First-principles data

We ran MACE-MPA-0 (machine-learned potential) on a neutral Ba vacancy (site 3 of 3) in Ba4Ta2O9 (P63/m) (30-atom cell, from the pure elements) and found that its E_f is 6.43 eV.
When rhombohedral AlIn3O6 (R3) is calculated with PBE, the lattice constant a is 5.392 Å, the c lattice constant is 14.26 Å, the theoretical density is 6.485 g/cm3, the average nearest-neighbour interatomic distance is 2.017 Å and the average nearest-neighbor distance around In (CN = 6) is 2.219 Å.
We ran PBEsol+D3(BJ) on a (001)-oriented surface of NaCl-type calcium monotelluride (18.9 Å thick film) and found that its calculated smallest valence-to-conduction band gap at the same k-point is 1.480 eV.
We ran Stillinger-Weber (force field) on sphalerite (zinc monosulfide) and found that its V/N is 19.7 Å3/atom. Experiment gives it a volume of 19.78 Å³/atom (diffraction).
We ran r2SCAN+D3(BJ) on a sheet of Bi2TeSSe (remark: doubtful: it includes the strain energy of another functional's geometry) and found that its ΔHf is -0.30 eV/atom.
We ran PBEsol on a sheet of 3R-NbSe2 (R3m) (3 layers) (remark: doubtful: the result may have an error that comes from the set-up or the analysis) and found that its WF is 5.64 eV. When NbSe2 (P63/mmc) is measured, the work function is 5.9 eV.
We ran PBEsol on the neutral point defect Va_Ge (site 3 of 4) in triclinic SiGe (P1) (simulation box of 32 atoms) and found that its mean outward displacement of first-shell atoms from the defect site is -0.626 Å and its maximum host-atom displacement Δr_max is 2.157 Å.
We ran r2SCAN+D4 on the point defect In_Cd in cubic CdAuLi2 (Fm-3m) (1/8 substitution) (remark: doubtful: it includes the strain energy of another functional's geometry) and found that its ΔE_sub is -0.13 eV.